First-principles data

compound  space group  method  result  observed
triclinic Sr2CoCmO6  P-1  r2SCAN+U  maximum spin moment within an atomic sphere 5.15 Bohr magnetons  -
Cr2NiPd9  P4/mmm  DFT-r2SCAN  maximum spin moment within an atomic sphere 3.38 Bohr magnetons  -
W2(PO4)3  P21/c  r2SCAN+U  maximum spin moment within an atomic sphere 0.95 Bohr magnetons; energy difference E_non-AM − E_AM between the most stable non-altermagnetic and altermagnetic orders -1.7 meV per magnetic atom  -
MoCrB2  I41md  DFT-r2SCAN  maximum spin moment within an atomic sphere 1.08 Bohr magnetons  -
Sr2CdIrO6  P21/c  DFT-r2SCAN  maximum spin moment within an atomic sphere 1.17 Bohr magnetons; energy difference E_non-AM − E_AM between the most stable non-altermagnetic and altermagnetic orders -1.6 meV per magnetic atom  -
monoclinic Zr6TiIn5  P2/m  DFT-r2SCAN  maximum spin moment within an atomic sphere 1.44 Bohr magnetons  -
monoclinic Mo2Mn4Zn3C3  C2/c  DFT-r2SCAN  maximum spin moment within an atomic sphere 2.58 Bohr magnetons; energy difference E_non-AM − E_AM between the most stable non-altermagnetic and altermagnetic orders -6.2 meV per magnetic atom  -
monoclinic Ti3Au4Zn2  C2/m  DFT-r2SCAN  maximum spin moment within an atomic sphere 0.99 Bohr magnetons  -
tetragonal PdGaCrO6  P42nm  DFT-r2SCAN  maximum spin moment within an atomic sphere 1.12 Bohr magnetons; splitting between spin-up and spin-down bands averaged over the top 1 eV of filled states 0.034 eV; avg. spin splitting (CBM to CBM + 1 eV) 0.037 eV; energy difference E_non-AM − E_AM between the most stable non-altermagnetic and altermagnetic orders 1.6 meV per magnetic atom  -
orthorhombic MgAlVO4  Imma  r2SCAN+U  maximum spin moment within an atomic sphere 1.50 Bohr magnetons; energy difference E_non-AM − E_AM between the most stable non-altermagnetic and altermagnetic orders -0.1 meV per magnetic atom  -
triclinic Sr2Ru3O10  P-1  DFT-r2SCAN  maximum spin moment within an atomic sphere 1.45 Bohr magnetons  -
brannerite-type CuV2O6  C2/m  DFT-r2SCAN  maximum spin moment within an atomic sphere 0.66 Bohr magnetons  CuV2O6 (triclinic, P-1): ordered moment = 0.72 μB (for Cu, 0 K, powder neutron diffraction with NMR extrapolation)
rhombohedral Cu2TcI6  R-3  r2SCAN+rVV10  maximum spin moment within an atomic sphere 2.18 Bohr magnetons  -
Mn2V3W(PO4)6  P1  r2SCAN+U  maximum spin moment within an atomic sphere 4.32 Bohr magnetons  -
tetragonal CrRu5Al4  P4/mmm  DFT-r2SCAN  maximum spin moment within an atomic sphere 1.91 Bohr magnetons  -
Mg2Fe3Ge  P63/mmc  DFT-r2SCAN  maximum spin moment within an atomic sphere 2.75 Bohr magnetons; energy difference E_non-AM − E_AM between the most stable non-altermagnetic and altermagnetic orders -240 meV per magnetic atom  -
PbFeZr(PO4)3  R3c  r2SCAN+U  maximum spin moment within an atomic sphere 4.03 Bohr magnetons; splitting between spin-up and spin-down bands averaged over the top 1 eV of filled states 0.009 eV; avg. spin splitting (CBM to CBM + 1 eV) 0.00 eV; energy difference E_non-AM − E_AM between the most stable non-altermagnetic and altermagnetic orders 6.1 meV per magnetic atom  -
CaSc2I6  P-1  r2SCAN+rVV10  maximum spin moment within an atomic sphere 0.66 Bohr magnetons  -
hexagonal La12Cr5C15  P-62m  DFT-r2SCAN  maximum spin moment within an atomic sphere 0.47 Bohr magnetons  -
cubic TiCoPtZn  F-43m  DFT-r2SCAN  maximum spin moment within an atomic sphere 1.60 Bohr magnetons  -
triclinic Ce6RuBr10  P-1  r2SCAN+U  maximum spin moment within an atomic sphere 1.12 Bohr magnetons  -
triclinic KAg2HfF8  P-1  DFT-r2SCAN  maximum spin moment within an atomic sphere 0.30 Bohr magnetons  -
trigonal CsFe(SO4)2  P-3  r2SCAN+U  maximum spin moment within an atomic sphere 4.08 Bohr magnetons  -
Zr2VPt  P4/mmm  DFT-r2SCAN  maximum spin moment within an atomic sphere 1.88 Bohr magnetons  -